Benchmark for C6H6Au2N4Sn (C2/c)

Volume
- calculated, r2SCAN+rVV10: 15.16 Å³/atom
- expt.: 16.35 Å³/atom (295 K, diffraction)